Q: What does r2SCAN+rVV10 give for orthorhombic Ba2SnSe3F2 (Pnma)?
A: The Ba-projected mean phonon frequency is 97 cm^-1, the Sn-projected mean phonon frequency is 146 cm^-1, the Se-projected mean phonon frequency is 131 cm^-1 and the F-projected mean phonon frequency is 215 cm^-1.

Q: What does r2SCAN+U give for La2FeCrO6 (P21/c)?
A: The La-projected mean phonon frequency is 129 cm^-1, the Fe-projected mean phonon frequency is 255 cm^-1, the Cr-projected mean phonon frequency is 319 cm^-1 and the O-projected mean phonon frequency is 396 cm^-1.

Task: estimate the r2SCAN result for tetragonal HoAsO4 (I41/amd).
Answer: Ho-projected mean phonon frequency 143 cm^-1, As-projected mean phonon frequency 344 cm^-1 and O-projected mean phonon frequency 466 cm^-1

Task: estimate the r2SCAN+U result for monoclinic InV(PO4)2 (C2/m).
Answer: In-projected mean phonon frequency 161 cm^-1, V-projected mean phonon frequency 298 cm^-1, P-projected mean phonon frequency 642 cm^-1 and O-projected mean phonon frequency 525 cm^-1

Q: What does r2SCAN+U give for trigonal Ba2NiFe10Sn2O22 (P-3m1)?
A: The Ba-projected mean phonon frequency is 91 cm^-1, the Ni-projected mean phonon frequency is 239 cm^-1, the Fe-projected mean phonon frequency is 260 cm^-1, the Sn-projected mean phonon frequency is 207 cm^-1 and the O-projected mean phonon frequency is 431 cm^-1.

Task: estimate the r2SCAN result for monoclinic Eu5Ru2O12 (europium ruthenium oxide) (C2/m).
Answer: average phonon frequency ⟨ω⟩ 314 cm^-1, Debye temperature from the mean lattice vibrational frequency 603 K, widest phononic band gap 8 cm^-1, ZPVE 58.4 meV per atom and constant-volume specific heat capacity at 298 K 0.332 J g⁻¹ K⁻¹

Q: What does r2SCAN+rVV10 give for Th3P4-type La3Se4?
A: The La-projected mean phonon frequency is 93 cm^-1 and the Se-projected mean phonon frequency is 129 cm^-1.

Q: What does r2SCAN give for monoclinic La2ScVS6 (lanthanum scandium vanadium sulfide) (P21/c)?
A: The average phonon frequency ⟨ω⟩ is 197 cm^-1, the Debye temperature from the mean lattice vibrational frequency is 378 K, the widest phononic band gap is 0 cm^-1, the ZPVE is 36.7 meV per atom and the constant-volume specific heat capacity at 298 K is 0.404 J g⁻¹ K⁻¹.

Task: estimate the r2SCAN result for tetragonal LaZn2PN4 (I-42m).
Answer: La-projected mean phonon frequency 137 cm^-1, Zn-projected mean phonon frequency 182 cm^-1, P-projected mean phonon frequency 544 cm^-1 and N-projected mean phonon frequency 546 cm^-1

Q: What does r2SCAN+rVV10 give for tetragonal PaCl4 (protactinium chloride) (I41/amd)?
A: The Pa-projected mean phonon frequency is 100 cm^-1 and the Cl-projected mean phonon frequency is 171 cm^-1.

Q: What does r2SCAN give for cubic KY3F10?
A: The K-projected mean phonon frequency is 99 cm^-1, the Y-projected mean phonon frequency is 207 cm^-1 and the F-projected mean phonon frequency is 281 cm^-1.

Q: What does r2SCAN give for chalcopyrite GaAs0.5P0.5 (I-42d)?
A: The Ga-projected mean phonon frequency is 178 cm^-1, the As-projected mean phonon frequency is 191 cm^-1 and the P-projected mean phonon frequency is 316 cm^-1.

Task: estimate the r2SCAN result for rhombohedral La2O3 (lanthanum oxide) (R-3c).
Answer: La-projected mean phonon frequency 136 cm^-1 and O-projected mean phonon frequency 317 cm^-1

Task: estimate the r2SCAN+rVV10 result for orthorhombic Mg3MnSe4 (magnesium manganese selenide) (Pmn21).
Answer: Mg-projected mean phonon frequency 248 cm^-1, Mn-projected mean phonon frequency 162 cm^-1 and Se-projected mean phonon frequency 136 cm^-1

Task: estimate the r2SCAN+rVV10 result for InNbO3 (R-3).
Answer: In-projected mean phonon frequency 72 cm^-1, Nb-projected mean phonon frequency 240 cm^-1 and O-projected mean phonon frequency 419 cm^-1

Task: estimate the r2SCAN+rVV10 result for cinnabar-type HgTe.
Answer: Hg-projected mean phonon frequency 58 cm^-1 and Te-projected mean phonon frequency 102 cm^-1

Q: What does r2SCAN give for orthorhombic InAl4S7 (indium aluminum sulfide) (Pmn21)?
A: The In-projected mean phonon frequency is 85 cm^-1, the Al-projected mean phonon frequency is 328 cm^-1 and the S-projected mean phonon frequency is 250 cm^-1.

Q: What does r2SCAN give for ScTiN2 (R-3m)?
A: The Sc-projected mean phonon frequency is 297 cm^-1, the Ti-projected mean phonon frequency is 258 cm^-1 and the N-projected mean phonon frequency is 513 cm^-1.

Task: estimate the r2SCAN+rVV10 result for monoclinic Hf2ZrS6 (hafnium zirconium sulfide) (C2/m).
Answer: Hf-projected mean phonon frequency 110 cm^-1, Zr-projected mean phonon frequency 156 cm^-1 and S-projected mean phonon frequency 260 cm^-1

Q: What does r2SCAN give for BaTeO4 (P21/c)?
A: The Ba-projected mean phonon frequency is 97 cm^-1, the Te-projected mean phonon frequency is 248 cm^-1 and the O-projected mean phonon frequency is 437 cm^-1.

Task: estimate the r2SCAN result for Zn5Al2S8 (I-4m2).
Answer: Zn-projected mean phonon frequency 148 cm^-1, Al-projected mean phonon frequency 327 cm^-1 and S-projected mean phonon frequency 271 cm^-1

Experimentally, RuSb2 (Pnnm) has a Debye temperature of 359 K (single crystal, calorimetric, specific heat).
Q: What does r2SCAN give for marcasite-type RuSb2 (Pnnm)?
A: The average phonon frequency ⟨ω⟩ is 163 cm^-1, the Debye temperature from the mean lattice vibrational frequency is 313 K, the widest phononic band gap is 0 cm^-1, the ZPVE is 30.3 meV per atom and the constant-volume specific heat capacity at 298 K is 0.205 J g⁻¹ K⁻¹.

Task: estimate the r2SCAN+U result for rhombohedral Ca4NiO6 (calcium nickel oxide) (R-3c).
Answer: Ca-projected mean phonon frequency 232 cm^-1, Ni-projected mean phonon frequency 352 cm^-1 and O-projected mean phonon frequency 404 cm^-1

Task: estimate the r2SCAN result for monoclinic Sr2TmTaO6 (strontium thulium tantalum oxide) (P21/c).
Answer: Sr-projected mean phonon frequency 130 cm^-1, Tm-projected mean phonon frequency 151 cm^-1, Ta-projected mean phonon frequency 182 cm^-1 and O-projected mean phonon frequency 400 cm^-1